DFT results

HSE06 gives h-boron nitride a computed E_g (direct) of 6.02 eV. In experiments on BN (hexagonal (h-BN), P63/mmc), the smallest direct gap is 6.45 eV (film, doped, 300 K, photocurrent excitation spectroscopy).
r²SCAN+rVV10 gives SrMo2N3 [Cmmm] a mass density of 6.52 g/cm³, an E_hull (compound itself excluded from the hull) of 313 meV atom⁻¹, a cohesive energy (E_coh) of 5.28 eV atom⁻¹ and an electronic density of states at the Fermi level N(E_F) of 0.45 per eV per atom.
r²SCAN+rVV10 predicts that NaCeNTe [P4/nmm] has an enthalpy of formation of -1.49 eV atom⁻¹.
RPBE energies in a Boltzmann average over cells with 0 to 3 CO gives Re(0001) with a surface layer of Pt3In (T = 200 °C, strain = −1%) a θ_CO of 0.00 ML.
r2SCAN predicts that a trithorium tetraphosphide(321) slab [I-43d] has a γ_surf of 1.27 J m⁻².
r²SCAN+rVV10 predicts that Ca3H2F4 [P-3m1] has a net spin moment of 0.00 μB/atom.
LDA gives Mg4Ir2Pt [I4/mmm] a mass density of 10.69 g/cm³ and an electronic density of states at the Fermi level N(E_F) of 0.32 per eV per atom.
DD-RSH-CAM with spin-orbit coupling predicts that demicheleite-(Cl) (BiSCl) [Pnma] has a computed bandgap difference (lowest direct − fundamental, DD-RSH-CAM) of 0.10 eV.